Calculated properties

Within PBE0, SiI4 (Pa-3) is found to have a cell volume per atom of 54.6 Å³/atom. Experiment gives it a volume of 42.98 Å³/atom (diffraction).